Task: estimate the r2SCAN0 result for KMgBe3F9 (R3).
Answer: cell volume per atom 13.9 Å^3/atom

Task: estimate the DFT (PBE) result for Na2MnAsCl (P4/nmm).
Answer: cell volume per atom 21.7 Å^3/atom

Task: estimate the r2SCAN+rVV10 result for CsAu$_2$Bi (P4/nmm).
Answer: cell volume per atom 34.1 Å^3/atom

Task: estimate the DFT (PBE) result for corundum-type Co$_2$O$_3$ (no spin).
Answer: cell volume per atom 8.7 Å^3/atom

Q: What does r2SCAN meta-GGA give for Mn$_2$Cr$_4$SeS$_7$ (R3m)?
A: The cell volume per atom is 18.8 Å^3/atom.

Q: What does r2SCAN+U give for Cs$_3$Co$_2$O$_5$ (P2$_1$)?
A: The cell volume per atom is 20.2 Å^3/atom.

Task: estimate the r2SCAN meta-GGA result for K5Ag3F12 (P-1).
Answer: cell volume per atom 16.9 Å^3/atom

Measurements on TiO2 (P42/mnm) find a volume of 10.40 Å³/atom (diffraction).
Q: What does DFT (PBE) give for TiO$_2$ (C2/m)?
A: The cell volume per atom is 12.8 Å^3/atom.